First-principles data

Calculations on hexagonal MoReSe$_4$ (space group #187) with DFT (PBE) yield a net magnetic moment of 0.02 μB per atom.
With DFT (PBEsol), we obtain for Ca2TiSnO6 (space group P4/mmm) (remark: doubtful) a mean electron effective mass of 0.63 electron masses.
Experimentally, unstrained BaO3Zr (cubic perovskite, Pm-3m) has a highest zone-centre phonon of 516 cm⁻¹ (single crystal, infrared reflectivity with Kramers-Kronig analysis). Calculations on cubic perovskite BaO$_3$Zr ((001) plane strained biaxially by +4.5%) with rigid-ion Morse (force field) (remark: without LO-TO splitting) yield a highest zone-center phonon frequency of 891 cm⁻¹.
Calculations on rhombohedral MgO$_8$Ti$_4$ (space group #166) ((0001) plane strained biaxially by +1.5%) with rSCAN yield a volume of 11.4 Å³ per atom.
With DFT-LDA, we obtain for monoclinic GaInS$_3$ (space group #8) ((010) plane strained biaxially by -0.75%) a hole mass (harmonic mean over directions) of 0.839 m_e, an energy relative to the unstrained cell of 1.069 meV/atom and a mean in-plane stress, positive in tension of -1.020 GPa.
With r2SCAN meta-GGA, we obtain for trigonal AgAl$_6$CoCu$_2$ (space group #156) (remark: doubtful: it includes the strain energy of another functional's geometry) a formation energy of -0.24 eV per atom.
With DFT (PBEsol), we obtain for cubic Cs$_2$GeI$_6$ (space group #225) (under uniaxial strain of -3.6% in the [110] direction) a density of 5.076 g/cm³, a mean distance to the nearest neighbour of 3.009 Å, a shortest distance from Ge to its first shell of neighbours of 2.760 Å and a longest distance from Ge to its first shell of neighbours of 2.779 Å.
Calculations on rhombohedral C$_2$N$_5$Ti$_5$V$_2$ (space group #160) with PET-OMAD-S (machine-learned potential) yield an elastic constant C44 of 195.3 GPa, a Poisson's ratio (Hill average) of 0.247, a longitudinal speed of sound in a polycrystal of 9.408 km/s, a transverse speed of sound in a polycrystal of 5.450 km/s and an elastic Debye temperature of 860.2 K.
Calculations on hexagonal MoN$_2$V (space group #187) with rSCAN yield a density of states within about 0.2 eV of the Fermi level of 0.416 states/eV per atom and a mean Fermi velocity of 3.643 10⁵ m/s.
With SevenNet-0 (machine-learned potential), we obtain for trigonal CdMg$_4$O$_6$Zn (space group #164) (under uniaxial strain of +2% in the [11-20] direction) a volume of 10.5 Å³ per atom.
Calculations on cubic F$_2$Sr (space group #225) with WC yield a lowest optical phonon at the zone centre (negative if imaginary) of 213.5 cm⁻¹.
Experimentally, unstrained MgW (P2/c) has a volume of 32.58 Å³/atom (diffraction). With DFT (PBEsol), we obtain for orthorhombic MgW (space group #65) ((010) plane strained biaxially by -2%) a volume of 16.2 Å³ per atom.
With r2SCAN meta-GGA, we obtain for tetragonal Ga$_2$NSb (space group #115) a calculated band gap of 0.00 eV.
With PET-MAD-S 1.6 (machine-learned potential), we obtain for trigonal CdHgTe$_3$Zn (space group #156) ((0001) plane strained biaxially by -3.6%) a volume of 31.5 Å³ per atom.
Calculations on hexagonal BeSiZr (space group #194) ((10-10) plane strained biaxially by +1.5%) with DFT (PBEsol) (remark: without LO-TO splitting) yield a highest zone-center phonon frequency of 672 cm⁻¹.
Calculations on a two-dimensional crystal of Ga$_2$SSe with r2SCAN meta-GGA yield a calculated smallest direct gap of 2.785 eV.
Calculations on W3MoSi8 (space group Cmmm) (+1% biaxial strain in the (100) plane) with DFT (PBE) (remark: doubtful: the average over energy may be far from the value at the Fermi level itself, and can even change the other way) yield a density of states within about 0.4 eV of the Fermi level of 0.142 states/eV per atom.
Calculations on Li2MgPb (space group P63/mmc) with WC yield a lowest optical phonon at the zone centre (negative if imaginary) of 26.65 cm⁻¹.
Calculations on Sc5GaN6 (space group P2/m) with PET-MAD-S 1.6 (machine-learned potential) yield a shear modulus (Hill average) of 145.8 GPa and a Young's modulus (Hill average) of 353.3 GPa.
With HSE06 hybrid DFT, we obtain for rhombohedral AsBiSe$_2$Te (space group #160) a calculated band gap of 0.76 eV.
Calculations on trigonal Ga$_2$NP (space group #156) with RPBE yield a formation energy of -0.20 eV per atom.
With DFT (PBEsol), we obtain for rhombohedral CdCs$_2$O$_6$Se$_2$ (space group #166) a formation energy of -1.35 eV per atom.
Calculations on trigonal O$_4$SiTi (space group #164) with r2SCAN meta-GGA yield a mean electron effective mass of 1.29 electron masses.
Calculations on MgHgS2 (space group P-4m2) with DFT (PBE) yield a bulk modulus of 53 GPa.